DFT results

compound & space group & case & lab value & functional & remark & result \\
\hline
Cr6AlSi & P4/mmm & - & - & PBEsol & doubtful & mean density of states in a window of roughly ±0.2 eV centred on EF 0.710 states/eV per atom; DOS spin polarization near EF -13.03 %; G_Hill 106.5 GPa; Hill Young's modulus EH 266.6 GPa; c11 313.0 GPa; c12 79.77 GPa \\
hanawaltite (Hg7O3Cl2) & - & - & - & CHGNet 0.3.0 (machine-learned potential) & - & lowest optical phonon frequency at Γ (imaginary shown as negative) -28.86 cm-1 \\
Co4Cu3 & I4/mmm, #139 & at the lattice parameters of Co4Pd3 & - & r2SCAN & - & mean density of states in a window of roughly ±0.2 eV centred on EF 0.641 states/eV per atom; DOS spin polarization near EF -60.84 %; maximum site-projected spin moment 1.888 Bohr magnetons \\
ReCo3 & P63/mmc, #194 & - & - & PBEsol & - & DOS spin polarization near EF -0.88 %; G_Hill 150.2 GPa; Hill Young's modulus EH 388.9 GPa; c11 560.8 GPa; c12 221.9 GPa; c13 189.1 GPa \\
PtNb2S6 & C2/m, #12 & ε_biax = +2.4% in the (001) plane & - & r2SCAN+D3(BJ) & - & mean density of states in a window of roughly ±0.2 eV centred on EF 0.127 states/eV per atom; energy difference ΔE with respect to the unstrained lattice 7.820 meV per atom; average in-plane stress (tensile positive) 2.729 GPa \\
inverse Heusler Fe2CoGe & - & +1% [001] uniaxial strain & - & r2SCAN & - & average volume per atom 12 Å³ per atom \\
Ca2Ni4AgP3 & P-4m2 & - & - & r2SCAN & - & average volume per atom 15 Å³ per atom \\
krypton & Fm-3m, #225 & - & Kr (solid, Fm-3m): band gap = 11.7 eV (from Wannier series limit, n=2 and 3 lines, optical exciton series) & HSE06+D3 & - & theoretical Eg (direct) 8.651 eV \\
Mo2Au & I4/mmm & - & - & PBEsol & - & mean density of states in a window of roughly ±0.2 eV centred on EF 0.749 states/eV per atom; ⟨vF⟩ 5.310 10⁵ m/s \\
WMo2S5Te & P3m1, #156 & - & - & r2SCAN+D3(BJ) & - & lowest optical phonon frequency at Γ (imaginary shown as negative) 22.82 cm-1 \\
1T-NbTe2 & P-3m1 & - & NbTe2 (C2/m): volume = 26.20 Å³/atom (diffraction) & LDA & - & average volume per atom 24 Å³ per atom \\
La6Mn2InGaS14 & P3 & no spin & - & HSE06 & doubtful: two programs disagree under PBEsol & ΔE vs. FM start 2928 meV per Mn atom \\